Tb7Cr4B9 in C2/m; GGA-PBE; volume 17.5 Å³/atom
In2AlN3 in P-3m1, -1.2% uniaxial deformation along [11-20]; GGA-PBEsol; volume 11.1 Å³/atom
ZrTiSe4 in P-4m2, pressure: 1 GPa; PET-OMAD-S (machine-learned potential); volume 21.7 Å³/atom [lab value: ZrTiSe4 (P2/m) at ambient pressure: volume = 23.13 Å³/atom (diffraction)]
K3Co2Nb3O12 in P-62m; PBE+U; volume 15.8 Å³/atom
NbMoN2 in P-3m1, pressure: 10 GPa; SCAN; volume 10.1 Å³/atom
SnPb2S3 in I4/mmm, -1.5% uniaxial deformation along [001]; GGA-PBE; volume 26.2 Å³/atom
InGaAlSb3 in P3m1; GGA-PBE; volume 32.0 Å³/atom
zincblende cadmium selenide; GGA-PBE; volume 29.8 Å³/atom [lab value: CdSe (P63mc): volume = 28.05 Å³/atom (diffraction)]
Al2Ga2P3As in Pm, at 0.5 GPa; GGA-PBEsol; volume 20.8 Å³/atom
CuIn4GaS8 in F-43m; PET-OMAD-S (machine-learned potential); volume 20.9 Å³/atom
TcMn2Ga2Al10 in Cm; GGA-PBE; volume 15.0 Å³/atom
AsSbI6 in R3; PBE+D3(BJ); volume 38.3 Å³/atom
Rb2AuInBr6 in Fm-3m; GGA-PBE; volume 34.3 Å³/atom
W4MoCAs4 in P3m1; GGA-PBEsol; volume 14.7 Å³/atom
SnGeN2 in R3m; PET-OMat-S (machine-learned potential); volume 18.0 Å³/atom
TiMg in P-6m2; PET-OMat-S (machine-learned potential); volume 19.1 Å³/atom
Sb2STe2 in P3m1, (0001)-plane biaxial strain: -3.6%; PET-MAD-S 1.6+D3(BJ) (machine-learned potential); volume 28.5 Å³/atom
Zr2Al in I4/mcm, (001)-plane biaxial strain: +0.8%; GGA-PBEsol; volume 20.5 Å³/atom
monoclinic GaAlO3, +0.8% uniaxial deformation along [100]; GGA-PBEsol; volume 10.1 Å³/atom
ZnNi2O4 in Cmcm; LDA (remark: not the ground state; doubtful); volume 8.5 Å³/atom
Cu3In2AlO6 in C2/m; GGA-PBE; volume 12.9 Å³/atom
Al3InN4 in Amm2, Ima2 configuration; GGA-PBE; volume 11.9 Å³/atom
BaSrZr2O6 in Amm2; BLYP; volume 15.4 Å³/atom
LuAlO3 (LuAP) in Imma; GGA-PBEsol; volume 10.0 Å³/atom
HfZr2TiN4 in Pmm2, Pmm2 ordered phase, 62% dissimilar pairs; GGA-PBE; volume 11.5 Å³/atom
Cd2HgF6 in P-3m1, (0001)-plane biaxial strain: +1.5%; GGA-PBEsol; volume 13.5 Å³/atom
In4Ga3ScN8 in Pm; GFN1-xTB (tight binding); volume 13.7 Å³/atom
Hf3ZrS8 in C2/m, +1% uniaxial strain along [001]; rev-vdW-DF2; volume 21.8 Å³/atom
GaAl3N4 in Pm, (010)-plane biaxial strain: +1%; MACE-MPA-0+D3(BJ) (machine-learned potential); volume 10.8 Å³/atom
Rh2CoNiAl4 in P4/mmm; PET-OMat-S (machine-learned potential); volume 12.8 Å³/atom
GeBi2S2Te2 in I-4m2, pressure: 4 GPa; PET-MAD-S 1.6 (machine-learned potential); volume 26.3 Å³/atom
HfZrN2 in P-6m2, (0001)-plane biaxial strain: +1.6%; GGA-PBEsol; volume 11.9 Å³/atom